DFT results

LDA predicts that vacancy-ordered double perovskite cesium tellurium chloride has a V/N of 28.7 Å³/atom. As measured, it has a volume of 31.65 Å³/atom (diffraction). LDA gives AuMnC2O6 (R-3) a ρ of 6.053 g/cm^3, a mean distance to the closest neighbouring atom of 1.469 Å, a lattice parameter along the a axis of 4.741 Å, a lattice parameter c of 15.72 Å and a mean Mn-site bond distance (CN = 6) of 1.993 Å. MACE-MPA-0 (machine-learned potential) gives Cd3Ga2O6 (R3m) a V/N of 13.8 Å³/atom. MACE-MPA-0 (machine-learned potential) predicts that Hf2O8SiZr (P2, #3) has a ΔE_f of -3.34 eV atom⁻¹. GGA-PBEsol gives AuNaS2 (I4_1/amd, #141) a ΔE_f of -0.40 eV atom⁻¹. LDA predicts that AgGaO4Zn2 (P2/m, #10) (at 2 GPa) has a theoretical minimum direct band gap of 0.970 eV. MEAM (force field) predicts that Ni7Pd (P2/m, #10) has a V/N of 11.5 Å³/atom. GGA-PBEsol gives HfO8Ti2Zr (P422, #89) a lowest zone-center optical phonon frequency (negative if imaginary) of 117.3 cm⁻¹. LAK gives ordered Ge0.5Si0.5C (R3m, #160) a V/N of 11.4 Å³/atom. GGA-PBEsol gives Ti2SiGeN4O2 (P1) (-0.5% biaxial strain in the (001) plane) a theoretical minimum direct band gap of 2.585 eV. GGA-PBEsol gives ringwoodite (magnesium orthosilicate) (-1% biaxial strain in the (001) plane) a CBM effective mass of 0.39 m₀. GGA-PBEsol predicts that N-phase sodium niobate (+2.4% biaxial strain in the (0001) plane) has a strain along the (0001) plane normal of -1.457 %.